Calculated properties

the orthorhombic Ag2CdGeSe2Te2(110) surface in Fmm2 (6.1 Å thick) was studied in DFT-PBEsol, where its electron affinity (EA) equals 4.27 eV.
A sheet of hexagonal GaInSeTe in P6_3mc (3-layer-thick film) was studied in DFT (LDA) (remark: doubtful), where its electron affinity (EA) equals 5.20 eV.
the orthorhombic CdHg2S3(100) surface in Imm2 (4.1 Å thick) was studied in hybrid DFT (HSE06), where its electron affinity (EA) equals 3.87 eV.
A sheet of hexagonal molybdenum ditelluride (MoTe2) in P-6m2 (layer count 1) was studied in hybrid DFT (HSE06), where its electron affinity (EA) equals 3.69 eV. When MoTe2 (P63/mmc) is measured, the electron affinity is 4.14 eV (film, 5.6 nm, UPS valence edge combined with the Tauc gap).
The (110) facet of orthorhombic zirconia (ZrO2) in Pca2_1 (7.3 Å thick) was studied in hybrid DFT (HSE06), where its electron affinity (EA) equals 1.50 eV. Measurements on ZrO2 (phase not stated) find an electron affinity of 2.07 eV.
A (100) film of Pb2SnS3 (about 8 Å thick ({110} on the underlying cubic axes), with Cd for the outermost Pb) was studied in vdW-DF-cx, where its electron affinity (EA) equals 4.17 eV.
Within r²SCAN+rVV10, the (100) facet of orthorhombic sodium nickel oxide (NaNiO2) in Pmmn (4.2 Å thick) is found to have an electron affinity (EA) of 4.00 eV.
the monoclinic Hg2InSe(010) surface in C2/m (10.2 Å thick) was studied in vdW-DF2, where its electron affinity (EA) equals 3.91 eV.
the rhombohedral Pb3Se5Sn2(11-20) surface in R-3m (6.4 Å thick) was studied in HSE12, where its electron affinity (EA) equals 4.08 eV.
A sheet of rhombohedral BrHIY in R3m (2-layer-thick film) was studied in DFT (LDA) (remark: doubtful), where its electron affinity (EA) equals 3.47 eV.
the orthorhombic HgS2TeZn2(100) surface in Imm2 (4.0 Å thick) was studied in DFT-PBEsol, where its electron affinity (EA) equals 3.59 eV.
Within mTASK, the half-Heusler GePdZr(110) surface (4.3 Å thick) is found to have an electron affinity (EA) of 2.82 eV.
Within DFT (r2SCAN), the (110) surface of FeBiO4 in I41md (9.7 Å film) is found to have an electron affinity (EA) of 5.54 eV.
the orthorhombic Ag2GeK2Se4(010) surface in Fddd (6.8 Å thick) was studied in DFT (r2SCAN), where its electron affinity (EA) equals 3.08 eV.
Within DFT (LDA), the monoclinic AsSe3Tl(100) surface in P2_1 (19.1 Å thick) is found to have an electron affinity (EA) of 4.15 eV.
Within HLE16, the monoclinic Al3As3Ga3PSb2(010) surface in Cm (12.3 Å thick) is found to have an electron affinity (EA) of 4.58 eV.
Within DFT (r2SCAN), the cubic Br6PoRb2(111) surface in Fm-3m (6.2 Å thick) is found to have an electron affinity (EA) of 3.66 eV.
Within DFT (LDA), the (11-20) surface of Ba2H3I in P-3m1 (6.7 Å film) is found to have an electron affinity (EA) of 1.26 eV.
The (11-20) surface of Ga3AlAs4 in P3m1 (4.0 Å film) was studied in PBE0@PBE, where its electron affinity (EA) equals 3.09 eV.
Within vdW-DF2, the orthorhombic CdPbSnTe3(100) surface in Imm2 (4.4 Å thick) is found to have an electron affinity (EA) of 4.11 eV.
the rhombohedral HgInPSe(11-20) surface in R3m (10.5 Å thick) was studied in DFT (r2SCAN), where its electron affinity (EA) equals 4.46 eV.
Within HSE06+D3, a sheet of rhombohedral Pt3S4SeTe in R3 (2-layer-thick film) (remark: doubtful) is found to have an electron affinity (EA) of 3.80 eV.
Within DFT-PBEsol, a sheet of Ag2WSe4 is found to have an electron affinity (EA) of 3.91 eV.
the monoclinic Ag3RbSe2(110) surface in C2/m (8.3 Å thick) was studied in hybrid DFT (HSE06), where its electron affinity (EA) equals 2.50 eV.
Within HLE16, the (001) surface of Ba2Ag2S2Se in C2/m (5.9 Å film) is found to have an electron affinity (EA) of 2.55 eV.
Within hybrid DFT (HSE06), the orthorhombic O4TiV(001) surface in Pmma (9.4 Å thick) (remark: doubtful) is found to have an electron affinity (EA) of 5.63 eV.
The (100) surface of ferruccite (NaBF4) in Cmcm (3.4 Å film) was studied in r²SCAN+D4, where its electron affinity (EA) equals 0.98 eV.
Within r²SCAN+rVV10, the monoclinic S6Sn5(010) surface in C2/m (11.2 Å thick) is found to have an electron affinity (EA) of 4.39 eV.
Within DFT-PBEsol, the rhombohedral InSe3Y(11-20) surface in R3c (3.5 Å thick) is found to have an electron affinity (EA) of 3.89 eV.
A sheet of monoclinic SSb2Te2 in Pm (layer count 1) was studied in HSE06+D3 (remark: doubtful), where its electron affinity (EA) equals 4.39 eV.
Within rVV10, a sheet of monoclinic ClCoF in P2_1/m (layer count 1) is found to have an electron affinity (EA) of 5.93 eV.
Within PBEsol+D3(BJ), a sheet of monoclinic SSb4Te5 in C2/m (2-layer-thick film) is found to have an electron affinity (EA) of 4.26 eV.